{"compound": "tetragonal BaIrZn3", "space_group": "P4/nmm, tetragonal", "method": "DFT (r2SCAN)", "volume [A^3/atom]": 23.1}
{"compound": "monoclinic K3Ac2PuO6", "space_group": "C2/m, monoclinic", "method": "r2SCAN+U", "volume [A^3/atom]": 19.2}
{"compound": "Ba2GaSi", "space_group": "Amm2", "method": "DFT (r2SCAN)", "volume [A^3/atom]": 33.7}
{"compound": "orthorhombic ZrNb2Si", "space_group": "Cmcm, orthorhombic", "method": "DFT (r2SCAN)", "volume [A^3/atom]": 18.4}
{"compound": "Ca2Ir2Ga3Sn", "space_group": "Cm", "method": "DFT (r2SCAN)", "volume [A^3/atom]": 20.0}
{"compound": "ThNi2H2", "space_group": "P6/mmm", "method": "DFT (r2SCAN)", "volume [A^3/atom]": 11.3, "experiment": "volume 10.25 Å³/atom (diffraction)"}
{"compound": "orthorhombic Ag5CrCl8", "space_group": "Cmmm, orthorhombic", "method": "r2SCAN+U", "volume [A^3/atom]": 23.6}
{"compound": "cubic Ir2GaAl", "space_group": "Fm-3m, cubic", "method": "DFT (r2SCAN)", "volume [A^3/atom]": 13.6}
{"compound": "6H hexagonal perovskite CsNiF3", "method": "r2SCAN+U", "volume [A^3/atom]": 15.3}
{"compound": "tetragonal Ni14AlGe", "space_group": "P4/mmm, tetragonal", "method": "DFT (r2SCAN)", "volume [A^3/atom]": 10.8}
{"compound": "orthorhombic NaCuHf2Se5", "space_group": "Cmcm, orthorhombic", "method": "DFT (r2SCAN)", "volume [A^3/atom]": 23.7, "experiment": "volume 23.10 Å³/atom (diffraction)"}
{"compound": "monoclinic Tl4CrBr7", "space_group": "C2/m, monoclinic", "method": "r2SCAN+U+rVV10", "volume [A^3/atom]": 31.5}
{"compound": "monoclinic LaNiCu", "space_group": "C2/m, monoclinic", "method": "DFT (r2SCAN)", "volume [A^3/atom]": 19.0}
{"compound": "CaInP", "space_group": "P4/nmm", "method": "r2SCAN+rVV10", "volume [A^3/atom]": 25.4}
{"compound": "monoclinic HfTiC", "space_group": "C2/m, monoclinic", "method": "DFT (r2SCAN)", "volume [A^3/atom]": 15.0}
{"compound": "tetragonal HfNb2Al", "space_group": "P4/mmm, tetragonal", "method": "DFT (r2SCAN)", "volume [A^3/atom]": 18.4}
{"compound": "trigonal RbSrBiCl6", "space_group": "P-31c, trigonal", "method": "r2SCAN+rVV10", "volume [A^3/atom]": 34.5}
{"compound": "cubic K2MnCl6", "space_group": "Fm-3m, cubic", "method": "r2SCAN+U", "volume [A^3/atom]": 25.4, "experiment": "volume 24.92 Å³/atom (diffraction)"}
{"compound": "tetragonal Sr4Ag2O", "space_group": "I4/mmm, tetragonal", "method": "DFT (r2SCAN)", "volume [A^3/atom]": 29.9}
{"compound": "monoclinic La3Rh2Au4", "space_group": "C2/m, monoclinic", "method": "DFT (r2SCAN)", "volume [A^3/atom]": 23.2}
{"compound": "triclinic AcAg2HgF8", "space_group": "P-1, triclinic", "method": "DFT (r2SCAN)", "volume [A^3/atom]": 15.6}
{"compound": "monoclinic Nb2PtSe4S2", "space_group": "C2/m, monoclinic", "method": "r2SCAN+rVV10", "volume [A^3/atom]": 21.2}
{"compound": "olivine LiFeAsO4", "method": "r2SCAN+U", "volume [A^3/atom]": 11.2}
{"compound": "monoclinic Al(SH)S", "space_group": "Pm, monoclinic", "method": "r2SCAN+rVV10", "volume [A^3/atom]": 19.4}